Compound & Space group & System & Method & Remark & Result & experimental value \\
\hline
Zr3W & Immm & - & GGA-PBEsol & - & bulk elastic modulus 115 GPa & - \\
Fe$_2$VCSn & P4/mmm, No. 123 & - & DFT-LDA & not the ground state & density of states within about 0.2 eV of the Fermi energy 0.960 states/eV per atom; degree of spin polarisation around E$_F$ -29.66 %; largest on-site spin moment 1.768 Bohr magnetons & - \\
WMn2AlB4 & Pmmm & - & DFT-LDA & - & density of states within about 0.2 eV of the Fermi energy 0.506 states/eV per atom; degree of spin polarisation around E$_F$ 31.01 %; largest on-site spin moment 0.876 Bohr magnetons; magnetocrystalline anisotropy energy E$_{MCA}$ (positive favors an easy axis) -0.002 meV per atom; MAE density (easy axis if positive) -0.035 MJ/m³; m$_L$ (most magnetic element) 0.002 Bohr magnetons & - \\
Nb2AsP & Cm & +3% uniaxial strain along [001], other dimensions held & AM05 & - & calculated energy gap 0.00 eV & - \\
C$_7$H$_7$BrN$_2$S & P-1, No. 2 & at 2 GPa & rVV10 & - & volume per atom 10.4 A^3/atom & C7H7BrN2S (P-1) at ambient pressure: volume 11.90 Å³/atom (100 K, diffraction) \\
SnVMoS$_6$ & P3m1, No. 156 & at 4 GPa & r²SCAN+rVV10 & - & net magnetization 0.12 μ_B/atom & - \\
Hf$_2$Zr$_6$ON & Fm-3m, No. 225 & +1% uniaxial strain along [110] & AM05 & - & density of states within about 0.2 eV of the Fermi energy 0.798 states/eV per atom & - \\
silver gallium diselenide (AgGaSe$_2$) & Ibam, No. 72 & - & sX-LDA & - & calculated minimum vertical band gap 2.100 eV; m$_h$* (harmonic average over directions) 0.729 m_0 & AgGaSe2 (I-42d): band gap 1.8 eV \\
Hf$_5$S$_6$Te$_4$ & P3m1, No. 156 & +1.5% biaxial strain in the (0001) plane & HSE06+D3(BJ) & - & calculated minimum vertical band gap 0.779 eV & - \\
C$_4$H$_7$I$_2$NTe$_2$ & Cc, No. 9 & - & GGA-PBEsol & doubtful & effective mass of electrons 1.88 m_0 & - \\
Zr$_2$O & P-3m1, No. 164 & on the lattice of Ti2O & HSE & - & density of states within about 0.2 eV of the Fermi energy 0.217 states/eV per atom; average electron speed at the Fermi level 6.664 10⁵ m/s & - \\
HgZn$_3$S$_4$ & P3m1, No. 156 & -1% biaxial strain in the (0001) plane & HSE & - & calculated minimum vertical band gap 1.851 eV; m$_h$* (harmonic average over directions) 0.541 m_0 & - \\
MnPtNiGa & F-43m, No. 216 & at 12 GPa & GGA-PBEsol & - & volume per atom 12.5 A^3/atom & - \\
PtPd$_5$As & P4/mmm, No. 123 & +0.75% biaxial strain in the (001) plane & r²SCAN & - & lattice parameter a 3.989 Å; lattice parameter c 6.947 Å; D$_{calc}$ 12.05 g/cm3; mean distance to the closest neighbouring atom 2.579 Å; minimum distance from As to its nearest neighbors 2.482 Å; distance from As to its farthest first-shell neighbor 2.482 Å & - \\
PoCl$_2$ & Fm-3m, No. 225 & - & PET-MAD-S 1.6 (machine-learned potential) & - & heat of formation -0.14 eV per atom & - \\
LuScCu$_2$O$_2$Se$_2$ & P4mm, No. 99 & - & r²SCAN & - & calculated minimum vertical band gap 1.665 eV & - \\
C$_{23}$H$_{12}$F$_3$NO$_6$Te$_4$ & P-1, No. 2 & - & r²SCAN+D3(BJ) & doubtful: it includes the strain energy of another functional's geometry & heat of formation -0.26 eV per atom & - \\
Cd2SnGeP4 & Aem2 & - & GGA-PBEsol & doubtful: the gap is so narrow that the bands may be crossed or inverted & calculated energy gap 0.09 eV & - \\
MnFe$_3$S$_4$ & P-42m, No. 111 & on the lattice of MnFe3Se4 & HSE & doubtful & calculated energy gap 2.45 eV & - \\
Cd5HgS3Te3 & Cm & +1.6% biaxial strain in the (001) plane, other dimensions held & M06-SX & - & calculated minimum vertical band gap 1.116 eV & - \\
TiB & Pnma & - & CHGNet 0.3.0 (machine-learned potential) & - & volume per atom 10.7 A^3/atom & volume 10.67 Å³/atom (diffraction) \\
Sr$_2$Pd$_3$AgBi$_4$ & P-4m2, No. 115 & - & r²SCAN & - & lattice parameter a 4.813 Å; lattice parameter c 11.30 Å; D$_{calc}$ 9.127 g/cm3; mean distance to the closest neighbouring atom 2.930 Å & - \\
rhombohedral Se & R-3 & - & HSE06+D3 & - & effective mass of electrons 0.59 m_0 & - \\
W2Hf2C3 & C2/m & - & PET-OMat-S (machine-learned potential) & - & isotropic shear modulus μ (Hill approximation) 134.3 GPa; E$_{Hill}$ 337.6 GPa; polycrystalline Poisson's ratio ν (Hill average) 0.257; longitudinal sound velocity v$_l$ (polycrystalline) 5.402 km/s; aggregate shear-wave velocity V$_S$ 3.092 km/s; elastic Debye temperature θ$_D$ 436.7 K & - \\